Simulation summary

crystal  symmetry  case  method  remark  result  experiment
CoWP  Pnma  Ni substituting for Co, on 1 of 8 sublattice sites  r2SCAN  doubtful: it includes the strain energy of another functional's geometry  energy of substitution 0.2 eV  -
hexagonal lanthanum(III) oxide  -  (0001) surface plane, 6.0 Å thick film  SevenNet-l3i5 (machine-learned potential)  -  specific surface energy 0.6 J/m^2  -
RuNiAl2  -  (110) film, about 10 Å thick, with Co for the outermost Al  PBEsol  -  work function 5.1 eV  -
yttrium(III) oxide  Pccn  (010) surface plane, 12.1 Å thick film  PBEsol  -  specific surface energy 0.6 J/m^2  Y2O3 (cubic, Ia-3): mean surface energy = 1.66 J/m² (surface enthalpy)
MgZnO2  Pmmn  (010) surface plane, 8.5 Å thick film  PBE  -  calculated smallest valence-to-conduction band gap at the same k-point 2.400 eV  MgZnO2 (alloy, P63mc): band gap = 4.5 eV (film)
InGa2Al2As5  R3m  (11-20) surface, 6.1 Å film  LDA  doubtful: it includes the strain energy of another functional's geometry  specific surface energy 0.8 J/m^2  -
GeBiSbTe4  -  neutral missing Sb atom in a sheet, 28-atom cell, chemical potentials of the pure elements  PBEsol  -  defect formation enthalpy ΔHf 1.1 eV  -
TaNb3N4  Imm2  (100) surface plane, 5.9 Å thick film  r2SCAN  -  calculated energy band gap 0.0 eV  -